{"formula": "SnGeSi2C2", "sg": "Pmm2", "case": "superlattice period 2 + 2", "xc": "PET-OMat-S (machine-learned potential)", "formation energy [eV/atom]": 0.47}
{"formula": "Pd2AgZn", "sg": "P4/mmm", "xc": "HSE06 hybrid DFT", "formation energy [eV/atom]": -0.49}
{"formula": "Hf2Fe7", "sg": "C2/m", "xc": "PET-OMat-S (machine-learned potential)", "formation energy [eV/atom]": -0.19}
{"formula": "PdSeS", "sg": "P2_12_12_1", "xc": "GGA-PBEsol", "formation energy [eV/atom]": -0.30}
{"formula": "SrNiCuSi", "sg": "P6_3mc", "xc": "AM05", "remark": "doubtful: it includes the strain energy of another functional's geometry", "formation energy [eV/atom]": -0.40}
{"formula": "Cu4Ge2Se3S3", "sg": "Pmm2", "case": "1 + 1 superlattice", "xc": "r2SCAN meta-GGA", "formation energy [eV/atom]": -0.35}
{"formula": "TiIrRh", "sg": "P2/m", "case": "superlattice period 1 + 1", "xc": "HSE06 hybrid DFT", "formation energy [eV/atom]": -0.87}
{"formula": "MnCo2Al4", "sg": "P4/mmm", "xc": "DFT-LDA", "remark": "not the ground state; doubtful: it includes the strain energy of another functional's geometry", "formation energy [eV/atom]": -0.44}
{"formula": "Ti2FeCoNi2GaAl", "sg": "Pmm2", "case": "superlattice period 1 + 1", "xc": "MS0", "remark": "doubtful: it includes the strain energy of another functional's geometry", "formation energy [eV/atom]": -0.65}
{"formula": "RaN2", "sg": "C2/c", "xc": "GGA-PBEsol", "formation energy [eV/atom]": -0.54}
{"formula": "Ca2Pb2AsP", "sg": "P4mm", "xc": "r2SCAN meta-GGA", "formation energy [eV/atom]": -0.81}
{"formula": "Mg2LiY", "sg": "P4/mmm", "case": "superlattice period 4 + 4", "xc": "GGA-PBEsol", "formation energy [eV/atom]": -0.07}
{"formula": "phi-AgIn2", "sg": "I4/mcm", "xc": "r2SCAN meta-GGA", "formation energy [eV/atom]": -0.04}
{"formula": "RuSb", "sg": "Pnma", "xc": "BLYP", "remark": "doubtful: it includes the strain energy of another functional's geometry", "formation energy [eV/atom]": 0.18}
{"formula": "CoPtNi", "sg": "P-6m2", "xc": "WC", "remark": "doubtful: it includes the strain energy of another functional's geometry", "formation energy [eV/atom]": 0.02}
{"formula": "VWB2", "sg": "Imm2", "xc": "PET-OMat-S (machine-learned potential)", "formation energy [eV/atom]": 0.06}
{"formula": "C15 TaCr2", "xc": "MS2", "remark": "doubtful: it includes the strain energy of another functional's geometry", "formation energy [eV/atom]": 0.03, "lab value": "formation enthalpy -27 kJ/mol (at 298 K, from earlier thermochemical measurements)"}
{"formula": "Na2SrCaSb2", "sg": "P-4m2", "case": "superlattice period 3 + 3", "xc": "HSE06 hybrid DFT", "formation energy [eV/atom]": -0.88}
{"formula": "Cd3Zn3SeSTe4", "sg": "Pm", "case": "superlattice period 1 + 1", "xc": "PET-MAD-S 1.6 (machine-learned potential)", "formation energy [eV/atom]": -0.63}
{"formula": "Ba2MoWO8", "sg": "P2/c", "case": "superlattice period 2 + 2", "xc": "HSE06 hybrid DFT", "formation energy [eV/atom]": -2.66}
{"formula": "Ru2BC", "sg": "P-6m2", "case": "superlattice period 2 + 2", "xc": "GGA-PBEsol", "formation energy [eV/atom]": 0.04}
{"formula": "Li2Se2AsPS2", "sg": "Pm", "case": "superlattice period 1 + 1", "xc": "RPA@r²SCAN", "remark": "doubtful: it includes the strain energy of another functional's geometry", "formation energy [eV/atom]": -0.70}
{"formula": "Fe2CuCo2NiCdGa", "sg": "Pmm2", "case": "1 + 1 superlattice", "xc": "rev-vdW-DF2", "remark": "doubtful: it includes the strain energy of another functional's geometry", "formation energy [eV/atom]": 0.05}
{"formula": "LiAgP2", "sg": "Cc", "xc": "N12", "remark": "doubtful: it includes the strain energy of another functional's geometry", "formation energy [eV/atom]": -0.16}
{"formula": "LiBaCaCuO4", "sg": "Pmm2", "case": "superlattice period 2 + 2", "xc": "HSE06 hybrid DFT", "formation energy [eV/atom]": -1.90}
{"formula": "Zn4Ga2MgAl", "sg": "C2/m", "case": "superlattice period 2 + 2", "xc": "GGA-PBEsol", "formation energy [eV/atom]": 0.01}
{"formula": "LaCoInGaBi", "sg": "Pmmm", "case": "1 + 1 superlattice", "xc": "GGA-PBEsol", "formation energy [eV/atom]": -0.42}
{"formula": "CaPbTl2Se2Br2", "sg": "R3m", "case": "1 + 1 superlattice", "xc": "r²SCAN+rVV10", "formation energy [eV/atom]": -1.26}
{"formula": "LaDyCo4B2C2", "sg": "Amm2", "case": "superlattice period 1 + 1", "xc": "r2SCAN meta-GGA", "remark": "not the ground state", "formation energy [eV/atom]": -0.34}
{"formula": "Hf4CN2", "sg": "I-4m2", "xc": "LAK", "remark": "doubtful: it includes the strain energy of another functional's geometry", "formation energy [eV/atom]": -1.33}
{"formula": "AlVO4", "sg": "Fd-3m", "xc": "HSE06 hybrid DFT", "formation energy [eV/atom]": -2.58}
{"formula": "Zr3In", "sg": "Pm-3n", "xc": "r2SCAN meta-GGA", "formation energy [eV/atom]": -0.29}